tetragonal ordered In₀.₅Al₀.₅P (P4̄m2, No. 115); PBE; calculated electronic band gap 1.57 eV [lab value: In0.5Al0.5P (zincblende random alloy, F-43m): smallest direct gap = 2.6 eV (film, low-temperature optical absorption)]
tetragonal In₃P₂As (I4̄m2, No. 119); HSE06@PBE; calculated electronic band gap 1.09 eV
elpasolite Cs₂LiYCl₆ (Fm3̄m, No. 225), P = 1.5 GPa; PBE; calculated electronic band gap 4.92 eV [lab value: Cs2LiYCl6 (Fm-3m) at ambient pressure: band gap = 7.5 eV (estimate from optical spectroscopy)]
rhombohedral CoNiTi₂O₆ (R3, No. 146), uniaxial [0001] strain of +3.6%, laterally clamped; HSE03 (remark: not the ground state); calculated electronic band gap 3.37 eV
B2NP (R3m), +0.8% biaxial strain in the (11-20) plane; PBEsol; calculated electronic band gap 0.00 eV
orthorhombic Pb₈S₂Se₃Te₃ (Pmm2, No. 25), uniaxial [001] strain of +2%, laterally clamped; HSE06@PBE; calculated electronic band gap 0.91 eV
monoclinic Zr₂TiGeO₈ (Cm, No. 8), biaxially strained by +2% in the (100) plane; PBE0; calculated electronic band gap 5.38 eV
PbSnSSe (Pmm2), +2.4% shear strain between [100] and [010]; PBEsol (remark: doubtful); calculated electronic band gap 0.00 eV
SnZrS2 (R-3m); LDA; calculated electronic band gap 0.00 eV
orthorhombic TiNbGe₂ (Cmmm, No. 65), biaxially strained by -1.5% in the (001) plane, cell otherwise fixed; PBEsol; calculated electronic band gap 0.00 eV
hexagonal ordered Ge₀.₅Si₀.₅O₂ (P6₃mc, No. 186); HSE03; calculated electronic band gap 5.74 eV
rutile GeO₂ (P4₂/mnm, No. 136); PBE0; calculated electronic band gap 3.95 eV [lab value: optical gap = 5.35 eV (rutile, direct-allowed transition)]
tetragonal BaCaHfZrO₆ (I4̄, No. 82), biaxially strained by -0.5% in the (100) plane; r²SCAN; calculated electronic band gap 4.43 eV
monoclinic ScAgBr₄ (P2/m, No. 10); PBE+D3(BJ); calculated electronic band gap 1.34 eV
tetragonal TiSi₃O₈ (P4̄m2, No. 115), ordered, space group Pmm2; RPBE; calculated electronic band gap 4.18 eV
orthorhombic LaSc₃N₄ (Cmmm, No. 65), at the lattice parameters of YSc₃N₄; PBE0; calculated electronic band gap 1.14 eV